Calculated properties

crystal	space group	case	theory	calculated smallest valence-to-conduction band gap at the same k-point [eV]	experimental value
Rb2AgPS4	P-1	(001) surface, 10.1 Å film	r²SCAN	2.752	bulk Rb2AgPS4 (P-1): band gap 2.6 eV (298 K, diffuse reflectance)